Simulation summary

compound	symmetry	lab value	method	remark	result
Sr2MgSe3	Cmc21	-	DFT-HSE06	-	theoretical Eg (direct) 3.12 eV; theoretical band gap with SOC 2.97 eV
Pr2SeS2	I-42d	-	DFT-HSE06	4f levels left out	theoretical Eg (direct) 2.58 eV; theoretical band gap with SOC 2.50 eV
Sr2MgF6	I4/mmm	-	DFT-HSE06	-	theoretical Eg (direct) 8.99 eV
ZnSnP2	P-4m2	ZnSnP2 (chalcopyrite, I-42d): band gap 1.6 eV, band gap 1.45 eV	DFT-HSE06	-	theoretical Eg (direct) 1.35 eV; theoretical band gap with SOC 1.27 eV
Ba3Ge2Se2	Amm2	-	DFT-HSE06	-	theoretical Eg (direct) 1.65 eV
T′-phase Nd2CuO4	-	-	DFT-HSE06	4f levels left out	theoretical Eg (direct) 2.81 eV
GaAlSb2	I-42d	-	DFT-HSE06	-	theoretical Eg (direct) 1.48 eV; theoretical band gap with SOC 1.16 eV
YSAG (Y3Sc2Al3O12)	-	band gap 6.0 eV (garnet, 298 K)	DFT-HSE06	-	theoretical Eg (direct) 6.11 eV